At the r²SCAN+D3(BJ) level, Sn3HfS8 in P-4m2 (P = 6 GPa) (remark: doubtful: the gap is so narrow that the bands may be crossed or inverted) shows a computed smallest direct gap of 0.028 eV.
According to GGA-PBEsol, Cu4InGa3O8 in P-3m1 has a lattice constant a of 3.052 Å, a lattice constant c of 23.01 Å, a density of 6.316 g/cm³, a mean distance to the nearest neighbour of 1.891 Å, a shortest distance from O to its first shell of neighbours of 1.835 Å and a longest distance from O to its first shell of neighbours of 2.018 Å.
At the GGA-PBEsol level, a 2D sheet of MoSeTe (strained -0.75% along both in-plane axes) (remark: doubtful) shows an electron affinity of 4.79 eV.
In experiments on unstrained ZrC (Fm-3m), the volume is 12.98 Å³/atom (298 K, diffraction). According to GGA-PBEsol, ZrC in P63mc (-1% biaxial strain in the (0001) plane) has a volume of 15.9 Å³ per atom.
According to GGA-PBEsol, TaZrSi4 in F222 (+3% [001] uniaxial strain) has a density of states within about 0.2 eV of the Fermi level of 0.254 states/eV per atom, an energy relative to the unstrained cell of 14.89 meV/atom and a uniaxial stress, positive in tension of 10.27 GPa.
In experiments on Pd2BaAs2 (I4/mmm), the band gap is 0 eV (a metal, no gap). According to revTPSS, ThCr2Si2-type Pd2BaAs2 has a computed band gap of 0.00 eV.
At the SevenNet-0 (machine-learned potential) level, AlGa2InO6 in R3 (+0.5% [1-100] uniaxial strain) shows an energy relative to the unstrained cell of 0.177 meV/atom and a uniaxial stress, positive in tension of 1.074 GPa.
According to GGA-PBEsol, MgSiP2 in Pna2_1 has a hole mass (harmonic mean over directions) of 0.441 m_e.
According to HSE, a 2D sheet of TiS2 (keeping the HfS2 lattice) has an electron affinity of 5.39 eV.
According to r²SCAN, ZrMoCN in P4/mmm has a density of states within about 0.2 eV of the Fermi level of 0.449 states/eV per atom, a mean Fermi velocity of 5.993 10⁵ m/s, a shear modulus (Hill average) of 170.5 GPa, a Young's modulus (Hill average) of 427.3 GPa, an elastic constant C11 of 580.7 GPa and an elastic constant C12 of 253.6 GPa.
Experiment gives unstrained KI (Fm-3m) a static permittivity of 5 (298 K, at 94 GHz). According to GGA-PBEsol, B1 KI (-0.5% [110] uniaxial strain) has a static permittivity of 5.4.
At the LDA (VWN) level, CuAl2 in P4/mmm (remark: doubtful: it includes the strain energy of another functional's geometry) shows an energy relative to the I4/mcm structure of 138.5 meV/atom.